First-principles data

Task: estimate the r²SCAN result for trigonal CuInF6 in P312.
Answer: density 5.01 g/cm³, energy above competing phases 20 meV/atom and cohesive energy 3.66 eV/atom

Q: What does PBE give for rhombohedral CrV2N3 in R-3m?
A: The volume is 8.5 Å³ per atom.

Q: What does r²SCAN give for rhombohedral KPt4Ge2 in R-3m (non-spin-polarized)?
A: The density is 11.36 g/cm³, the cohesive energy is 4.93 eV/atom and the states at Fermi level is 0.348 per eV per atom.

Task: estimate the r²SCAN result for orthorhombic Hf2Zr in Pmma.
Answer: density 11.10 g/cm³, energy above competing phases 13 meV/atom, cohesive energy 6.14 eV/atom and states at Fermi level 0.61 per eV per atom

Q: What does r²SCAN give for cubic ScCo5 in F-43m?
A: The energy above competing phases is 46 meV/atom and the states at Fermi level is 0.87 per eV per atom.

Q: What does PBE give for triclinic Rb4SnO4 in P-1?
A: The density is 4.09 g/cm³, the energy above competing phases is -82 meV/atom and the cohesive energy is 3.54 eV/atom.

Task: estimate the r²SCAN result for orthorhombic Ta2H in C222.
Answer: volume 12.8 Å³ per atom

Q: What does r²SCAN give for triclinic MnO in P-1?
A: The largest atomic moment is 3.82 μB and the lead of parallel spins over the best other order is -188 meV per magnetic atom.
Experiment gives MnO (Fm-3m) an ordered moment of 4.79 μB (for Mn).

Q: What does PBE give for hexagonal Ti2ReB6 in P-6m2?
A: The net magnetic moment is 0.00 μB per atom.

Task: estimate the r2SCAN+rVV10 result for cubic LaRhTe in F-43m.
Answer: density 8.12 g/cm³, energy above competing phases 28 meV/atom and cohesive energy 5.45 eV/atom

Task: estimate the r2SCAN+U result for Co2Nb4O13 in C2/m.
Answer: formation energy -2.48 eV per atom

Task: estimate the r2SCAN+U+rVV10 result for CrTiF5 in C2/c.
Answer: net magnetic moment 0.00 μB per atom
In the lab, CrTiF5 (C2/c) shows a saturation moment per atom of 0.254 μB (spontaneous, extrapolated to 0 K).

Task: estimate the r²SCAN result for hexagonal La2Fe5Ni12 in P63/mmc.
Answer: volume 13.2 Å³ per atom

Task: estimate the HSE06 result for triclinic ordered Rb0.6Na0.4GdO2 in P-1.
Answer: calculated least direct gap 4.92 eV

Task: estimate the r²SCAN result for tetragonal SrLa4Sb4Se in I4/mmm.
Answer: net magnetic moment 0.00 μB per atom

Task: estimate the r2SCAN+rVV10 result for hexagonal Cr2VS3 in P63/mcm.
Answer: volume 15.8 Å³ per atom

Task: estimate the r2SCAN+U result for rhombohedral KCuNiF6 in R-3m.
Answer: density 3.93 g/cm³ and energy above competing phases 16 meV/atom

Task: estimate the r²SCAN result for Pb4CuO5 in P422.
Answer: volume 20.4 Å³ per atom

Task: estimate the r²SCAN result for hexagonal Lu3NiPd2Ga3 in P-62m.
Answer: density 10.32 g/cm³, energy above competing phases 6 meV/atom, cohesive energy 4.65 eV/atom and states at Fermi level 0.59 per eV per atom

Q: What does r2SCAN+rVV10 give for RbNbO3 in P4/mbm?
A: The volume is 13.5 Å³ per atom.
Experimentally, RbNbO3 (P-1) has a volume of 17.24 Å³/atom (diffraction).

Task: estimate the the Hubbard-I limit (on PBEsol, with multiplets scaled as the lanthanides' are) result for U2W3Si4 in P21/c.
Answer: f ion's valence in the Hubbard-I limit 4 and energy to bring an electron from the filled bands into the f shell, in the Hubbard-I limit 0.6 eV

Task: estimate the HSE06 result for monoclinic Cs4Sb2O5 in Cm.
Answer: calculated least direct gap 3.81 eV

Q: What does PBEsol give for KY2CuS4 in Cmcm?
A: The density is 3.87 g/cm³.

Q: What does r2SCAN+rVV10 give for PbICl in Amm2?
A: The formation energy is -1.08 eV per atom.